First-principles data

formula; space group; case; theory; remark; result; expt.
Al4GeO8; C2/m; (001) surface, 7.6 Å film; AM05; -; ionization energy 6.63 eV; -
rhombohedral Sr2LaRuO6; R-3; -; PBE; not the ground state; maximum local spin moment 2.001 Bohr magnetons; -
δ′-Ti2N; -; -; LDA; -; DOS within ~0.2 eV of EF 0.412 states/eV per atom; -
AlGa2P3; Cmc21; -; rSCAN; -; computed band gap 1.92 eV; -
10H-PbI2; -; -; r2SCAN+D3(BJ); -; formation energy from the elements -1.00 eV/atom; PbI2 (P-3m1): formation enthalpy -175.5 kJ/mol (standard enthalpy quoted from a thermochemical table)
GaAlN2; Pmc21; -; PBEsol; -; "computed largest Eg near the Fermi energy 2.985 eV; computed highest occupied to lowest unoccupied eigenvalue gap 2.985 eV"; -
wurtzite ZnO; P63mc; (10-10) facet, 11.2 Å thick film; PBE+D3(BJ); -; ionization energy 5.78 eV; ionisation energy 8 eV ((10-10) face)
rutile GeO2; P42/mnm; (101) facet, 4.8 Å thick film; LDA; doubtful: it includes the strain energy of another functional's geometry; E_surf 1.37 J/m²; -
trigonal Sn2GeSTe2; P3m1; -; MACE-MPA-0 (machine-learned potential); -; "VRH shear modulus G 10.53 GPa; VRH-averaged elastic modulus E 27.63 GPa; stiffness matrix element C11 59.05 GPa; stiffness matrix element C12 21.90 GPa; stiffness matrix element C13 19.92 GPa; stiffness matrix element C33 20.07 GPa"; -
rhombohedral SnGeSeTe; R3m; (11-20) facet, 4.2 Å thick film; PBE; -; E_surf 0.16 J/m²; -
rhombohedral LaAsI6; R3; -; LDA; -; K0 13 GPa; -
orthorhombic BeCd2SSe2; Imm2; (010) facet, 12.3 Å thick film; SCAN; doubtful: it includes the strain energy of another functional's geometry; E_surf 0.42 J/m²; -